{"compound": "monoclinic AcLaBa2O4I2", "space_group": "Pm", "system": "ordered Amm2 structure with 53% unlike-atom pairs", "method": "DFT (PBEsol)", "volume [Å³ per atom]": 26}
{"compound": "hexagonal Al2PtIrMg4", "space_group": "P-6m2", "system": "ε_biax = +1% in the (0001) plane", "method": "PET-OMAD-S (machine-learned potential)", "volume [Å³ per atom]": 18}
{"compound": "orthorhombic Ga2AuAgSe4", "space_group": "Ama2", "method": "r2SCAN meta-GGA", "volume [Å³ per atom]": 25}
{"compound": "monoclinic Ni2Ru2CoRh", "space_group": "Cm", "method": "MACE-MPA-0 (machine-learned potential)", "volume [Å³ per atom]": 13}
{"compound": "Ca2GeS4", "space_group": "P21/m", "system": "-2.4% uniaxial strain along [001]", "method": "DFT (PBEsol)", "volume [Å³ per atom]": 22}
{"compound": "SrNbF6", "space_group": "Fm-3m", "method": "MS2", "volume [Å³ per atom]": 21}
{"compound": "CO2", "space_group": "P42/mnm", "system": "at 4 GPa", "method": "BEEF-vdW", "volume [Å³ per atom]": 13, "experiment": "CO2 (Pa-3) at ambient pressure: volume 14.82 Å³/atom (150 K, diffraction)"}
{"compound": "orthorhombic CoFe3Hf4", "space_group": "Pmmm", "method": "SevenNet-l3i5 (machine-learned potential)", "volume [Å³ per atom]": 15}
{"compound": "VMn3Se6", "space_group": "R-3", "method": "DFT (PBEsol)", "volume [Å³ per atom]": 18}
{"compound": "Ni3In", "space_group": "P63/mmc", "system": "-1.6% uniaxial strain along [0001]", "method": "DFT (PBEsol)", "volume [Å³ per atom]": 12}
{"compound": "tetragonal CoTa8", "space_group": "I4/mmm", "system": "ε_biax = -1% in the (001) plane", "method": "EAM (force field)", "volume [Å³ per atom]": 17}
{"compound": "orthorhombic Mn2CrHf3Si6", "space_group": "Immm", "method": "DFT (PBE)", "volume [Å³ per atom]": 14}
{"compound": "cubic CaCu3Te4", "space_group": "P-43m", "method": "DFT (PBEsol)", "volume [Å³ per atom]": 25}
{"compound": "orthorhombic copper(I) dicyanamide (CuC2N3)", "space_group": "Pnma", "system": "ε_biax = -1% in the (001) plane", "method": "HSE06 hybrid DFT", "remark": "doubtful: it relaxed to a cell whose proportions differ from the given one's by over 8%", "volume [Å³ per atom]": 17}
{"compound": "tetragonal SnZn8Sr4GeSi6", "space_group": "I-42m", "method": "DFT (PBEsol)", "volume [Å³ per atom]": 19}
{"compound": "A15 triniobium aluminide", "space_group": "Pm-3n", "system": "uniaxially strained by -0.5% along [001]", "method": "HISS", "volume [Å³ per atom]": 17}
{"compound": "Zr6FeHg5", "space_group": "Immm", "method": "DFT (PBEsol)", "volume [Å³ per atom]": 20}
{"compound": "tetragonal ordered CoGa0.8Al0.2", "space_group": "P4/mmm", "system": "uniaxially strained by +0.75% along [110]", "method": "DFT (PBEsol)", "volume [Å³ per atom]": 11}
{"compound": "monoclinic Zn8Cd3", "space_group": "C2/m", "method": "PET-OMat-S (machine-learned potential)", "volume [Å³ per atom]": 18}
{"compound": "Sr", "space_group": "Im-3m", "system": "-1.5% biaxial strain in the (111) plane", "method": "DFT-LDA", "volume [Å³ per atom]": 46, "experiment": "unstrained Sr (Fm-3m): volume 56.32 Å³/atom (diffraction)"}
{"compound": "tetragonal Cu3Ti4", "space_group": "I4/mmm", "method": "GAM", "volume [Å³ per atom]": 15}
{"compound": "MnNiS2", "space_group": "R-3m", "method": "PET-OMat-S (machine-learned potential)", "volume [Å³ per atom]": 16}
{"compound": "La2Ni4ZnAl3", "space_group": "P-4m2", "method": "r2SCAN meta-GGA", "volume [Å³ per atom]": 18}
{"compound": "LaAgTiO4", "space_group": "P4/nmm", "system": "at 3 GPa", "method": "r2SCAN meta-GGA", "volume [Å³ per atom]": 13, "experiment": "LaAgTiO4 (P4/nmm) at ambient pressure: volume 13.31 Å³/atom (diffraction)"}
{"compound": "cubic TiK2PoO6", "space_group": "Fm-3m", "method": "DFT (PBEsol)", "volume [Å³ per atom]": 13}
{"compound": "tetragonal CdBaNaAs", "space_group": "P4/nmm", "method": "DFT (PBEsol)", "volume [Å³ per atom]": 29}
{"compound": "hexagonal PtSc6S2", "space_group": "P-62m", "method": "r2SCAN meta-GGA", "volume [Å³ per atom]": 19}
{"compound": "monoclinic Cd2CaS3", "space_group": "C2/m", "method": "DFT (PBEsol)", "volume [Å³ per atom]": 21}
{"compound": "tetragonal Ga2AuRhLa", "space_group": "P4/nmm", "method": "HSE06 hybrid DFT", "volume [Å³ per atom]": 20}
{"compound": "BaSrNi2Zn2Ge4", "space_group": "C222", "system": "at 8 GPa", "method": "r2SCAN meta-GGA", "volume [Å³ per atom]": 18}
{"compound": "hexagonal Bi2NaKRb4", "space_group": "P-6m2", "method": "r2SCAN meta-GGA", "volume [Å³ per atom]": 47}
{"compound": "rhombohedral Lu8O8H7F", "space_group": "R3m", "system": "pressurized to 10 GPa", "method": "r2SCAN meta-GGA", "volume [Å³ per atom]": 11}